{"compound": "ordered Mg₀.₅Zn₀.₅O", "space_group": "R3̄m, rhombohedral", "system": "uniaxial strain ε = -3% along [0001]", "observed": "Mg0.5Zn0.5O (alloy, P63mc): band gap = 4.5 eV (film)", "method": "HSE06@PBE", "computed minimum vertical band gap [eV]": 4.913}
{"compound": "Na₂HgO₂", "space_group": "I4/mmm, tetragonal", "system": "under biaxial strain of +2.4% in the (001) plane", "method": "HSE06@PBE", "computed minimum vertical band gap [eV]": 3.370}
{"compound": "ordered Si₂.₅Ge₀.₅N₄", "space_group": "Cc, monoclinic", "system": "under +4.5% shear between [001] and [010]", "method": "HSE06@PBE", "computed minimum vertical band gap [eV]": 5.667}
{"compound": "spinel CdGa2O4", "space_group": "Fd-3m", "system": "-1% uniaxial strain along [110]", "observed": "unstrained CdGa2O4 (Fd-3m): band gap = 3.5 eV (powder, diffuse reflectance)", "method": "HSE06@PBE", "computed minimum vertical band gap [eV]": 3.068}
{"compound": "Ga₂AlP₃", "space_group": "I4̄m2, tetragonal", "method": "PBE0@PBE", "computed minimum vertical band gap [eV]": 3.175}
{"compound": "Ga₂AlN₃", "space_group": "Immm, orthorhombic", "system": "uniaxial strain ε = -3% along [100]", "observed": "Ga2AlN3 (alloy, P63mc): band gap = 4.09 eV (film, photoluminescence peak)", "method": "GW (G0W0@PBE)", "computed minimum vertical band gap [eV]": 2.721}
{"compound": "ordered W₀.₅Mo₀.₅Se₂", "space_group": "C2/m, monoclinic", "observed": "W0.5Mo0.5Se2 (alloy, P63/mmc): smallest direct gap = 1.56 eV (optical absorption at room temperature)", "method": "PBE+D3(BJ)", "computed minimum vertical band gap [eV]": 1.204}
{"compound": "ordered Al₀.₅In₀.₅CuO₂", "space_group": "P3̄m1, trigonal", "method": "GW (G0W0@PBE)", "computed minimum vertical band gap [eV]": 2.587}